| formula | space group | case | functional | remark | result | experimental value |
|---|---|---|---|---|---|---|
| hexagonal Y2O3 | P-3m1 | (0001) surface, 11.8 Å film | HSE06@PBE | - | calculated band gap 5.74 eV | bulk Y2O3 (Ia-3): band gap 5.6 eV (approximate) |
| Fe4Ni | C2/m | (100) surface, 5.7 Å film | PBEsol | - | mean distance to the nearest neighbour 2.362 Å; distance between the film's outermost nuclei 4.655 Å; shortest distance between two atoms 2.327 Å | - |
| wurtzite GaN | P63mc | (10-10) surface, 5.5 Å film | PBEsol | - | surface energy 1.62 J/m2 | - |
| As2Se3 | - | neutral Se vacancy (site 2 of 3) in a sheet, 30-atom cell | LDA | - | ionization energy 5.07 eV | - |
| Cd5HgS3Se3 | Pm | - | PET-OMAD-S+D3(BJ) (machine-learned potential) | - | shear modulus (Hill average) 13.73 GPa; Young's modulus (Hill average) 38.28 GPa; highest zone-centre vibration of the computed cell 293.3 cm⁻¹; Poisson's ratio (Hill average) 0.394; longitudinal speed of sound in a polycrystal 3.646 km/s; transverse speed of sound in a polycrystal 1.524 km/s | - |
| MoGeSi | Pnma | (100) surface, 12.4 Å film | PBE | - | work function 4.90 eV | - |
| MoSSe | P-6m2 | neutral Se_S, under +2% of biaxial strain in the (0001) plane, 24-atom cell | HSE06@PBE | doubtful: the step to a band edge, which was taken from another method's bands, may not hold here | calculated widest gap near the Fermi level 1.010 eV; calculated gap between filled and empty levels 1.010 eV | MoSSe (P3m1): optical gap 1.68 eV (film, 1 layer, photoluminescence) |
| Ge-IV | - | (110) surface, 5.0 Å film, hydrogen-capped | SevenNet-0 (machine-learned potential) | - | surface energy relative to the bulk and H2 molecules 0.092 J/m² | - |